DFT results

Crystal  Symmetry  System  Method  Remark  Result  experiment
FePt$_{8}$  I4/mmm, #139  (100) surface, film 8.3 angstroms in thickness  r²SCAN  -  D(E) averaged from about 0.2 eV below to about 0.2 eV above E$_{F}$ 0.975 states/eV per atom; spin polarisation of the electronic states near the Fermi level -17.26 %; highest spin magnetic moment among all atomic sites 3.569 μ_B  -
PbO  Pnma  sheet, 1 layer  rev-vdW-DF2  -  cleavage energy E$_{cl}$ 0.28 J m-2  -
GaAl$_{2}$As$_{3}$  P3m1, #156  (11$\bar{2}$0) surface, film 4.0 angstroms in thickness  r²SCAN  -  surface formation energy 0.65 J m-2  -
Nb$_{5}$VW$_{4}$  P4/mmm, #123  (101) surface, film 12.5 angstroms in thickness  r²SCAN  -  average nearest-neighbor distance 2.697 Å; slab thickness between the outermost nuclei 11.63 Å; minimum nearest-neighbour distance 2.589 Å  -
Fe$_{7}$Ni$_{2}$  P$\bar{3}$m1, #164  (0001) surface, film 21.9 angstroms in thickness  PBEsol  -  surface formation energy 3.05 J m-2  -
hexagonal Ga2S3  P61  Cu substituting for Ga (site 1 of 2), 1 in 12  DD-RSH-CAM  -  theoretical widest band gap in the vicinity of the Fermi level 2.972 eV; theoretical gap between the highest occupied and lowest unoccupied levels 2.972 eV  undoped Ga2S3 (Cc): band gap = 3.4 eV
ScNiF$_{5}$  C2/c, #15  -  r²SCAN+rVV10  not the ground state  theoretical widest band gap in the vicinity of the Fermi level 3.145 eV; theoretical gap between the highest occupied and lowest unoccupied levels 3.145 eV  -
CsTl2H3F6  C2/m  -  HSE06  doubtful  hole effective mass (harmonic mean over directions) 2.521 mₑ  -
LaAgGa2Al  I-4m2  -  r²SCAN  -  volume per atom 20.4 Å³ per atom  -
gallium monoarsenide (GaAs)  Cmc2$_{1}$, #36  -  HSE06  -  theoretical bandgap 1.34 eV  GaAs (phase not stated): band gap = 1.43 eV (low-temperature grown)
SrPtGa$_{3}$  I4mm, #107  (100) surface, film 13.1 angstroms in thickness  r²SCAN+SOC  -  work function 3.80 eV  -
Pb4GeSe5  I4  -  HSE06  -  theoretical bandgap 0.99 eV  Pb4GeSe5 (alloy, Fm-3m): band gap = 0.35 eV (300 K)
HfVS$_{2}$Se$_{2}$  Cm, #8  neutral S-site vacancy (next to 2 Hf and 1 V), calculated in a cell of 36 atoms  r²SCAN+D3(BJ)  -  D(E) averaged from about 0.4 eV below to about 0.4 eV above E$_{F}$ 0.301 states/eV per atom; spin polarisation of the electronic states near the Fermi level 90.85 %; total spin magnetic moment of the cell 8 μ_B; highest spin magnetic moment among all atomic sites 1.573 μ_B  -
RhGaSe$_{3}$  -  freestanding sheet  HSE12s  -  theoretical widest band gap in the vicinity of the Fermi level 1.675 eV; theoretical gap between the highest occupied and lowest unoccupied levels 1.675 eV  -
SrHN  I4mm, #107  (110) surface, film 13.2 angstroms in thickness  r²SCAN  -  EA 0.99 eV  -
AgZnTe2  I-42d  -  PBEsol+D3  -  D(E) averaged from about 0.2 eV below to about 0.2 eV above E$_{F}$ 0.654 states/eV per atom  -
Ca3Al2O6  I4/mmm  -  HISS  -  theoretical bandgap 5.14 eV  -
Ta6Nb  C2/m  (100) surface, 15.4 Å film  BEEF-vdW  doubtful: it includes the strain energy of another functional's geometry  surface formation energy 2.73 J m-2  -
PbCd$_{5}$Se$_{6}$  R3, #146  -  r²SCAN+rVV10  -  theoretical widest band gap in the vicinity of the Fermi level 0.914 eV; theoretical gap between the highest occupied and lowest unoccupied levels 0.914 eV  -
InNbO4  P2/c  Ga substituting for Nb, 1 in 4  AM05  -  theoretical widest band gap in the vicinity of the Fermi level 2.970 eV; theoretical gap between the highest occupied and lowest unoccupied levels 0.072 eV  -
alpha-diplatinum silicide  -  Ca replacing Pt, sublattice concentration 1/16  HSE06  -  D(E) averaged from about 0.4 eV below to about 0.4 eV above E$_{F}$ 0.328 states/eV per atom  -
HfSn$_{4}$S$_{6}$Se$_{4}$  P3m1, #156  neutral Se-site vacancy (site 3 of 4), calculated in a cell of 45 atoms  HSE06+D3(BJ)  -  theoretical widest band gap in the vicinity of the Fermi level 1.062 eV; theoretical gap between the highest occupied and lowest unoccupied levels 1.062 eV  -
Ga$_{7}$P$_{3}$As$_{3}$Sb  Cm, #8  neutral As self-interstitial, relative to the pure elements, supercell of 42 atoms  HSE06  doubtful: it includes the strain energy of another functional's geometry  formation enthalpy 3.44 eV  -
PtCu$_{2}$Al  F$\bar{4}$3m, #216  (110) surface, film 8.4 angstroms in thickness  WC  doubtful  D(E) averaged from about 0.2 eV below to about 0.2 eV above E$_{F}$ 0.294 states/eV per atom  -
WIr$_{7}$  Fm$\bar{3}$m, #225  neutral Ir-site vacancy (next to 12 Ir), calculated in a cell of 32 atoms  OFR2  -  D(E) averaged from about 0.4 eV below to about 0.4 eV above E$_{F}$ 0.780 states/eV per atom  -
In$_{7}$As$_{5}$Sb$_{2}$  C2/m, #12  Sn replacing Sb, sublattice concentration 1/4  PBEsol  -  D(E) averaged from about 0.4 eV below to about 0.4 eV above E$_{F}$ 0.501 states/eV per atom  -
Ba$_{5}$Al$_{6}$  P$\bar{6}$m2, #187  K replacing Ba (5-fold site), sublattice concentration 1/15  HSE06  -  ΔE$_{sub}$ 0.99 eV  -
hexagonal close-packed titanium  -  substitutional La, sublattice concentration 1/36  MS-PBEl  -  D(E) averaged from about 0.4 eV below to about 0.4 eV above E$_{F}$ 1.210 states/eV per atom  -
LaPt4Ag  F-43m  Zn substituting for Ag, 1 in 8  r²SCAN+rVV10  -  ΔE$_{sub}$ -0.26 eV  -
SnHgS$_{2}$  P$\bar{1}$, #2  (100) surface, film 3.7 angstroms in thickness  HISS  -  work function 5.94 eV  -
Rb$_{5}$Hg$_{19}$  I4/m, #87  neutral Rb-site vacancy (16-fold site), 24-atom host supercell, Rb-rich regime  PBEsol  -  formation enthalpy 1.54 eV  -
Y3Sb2Te  P-3m1  -  r²SCAN  -  unit-cell edge length a 4.384 Å; c lattice constant 10.74 Å; crystallographic density D$_{x}$ 5.925 g/cc; average nearest-neighbor distance 3.070 Å; minimum nearest-neighbour distance 3.038 Å  -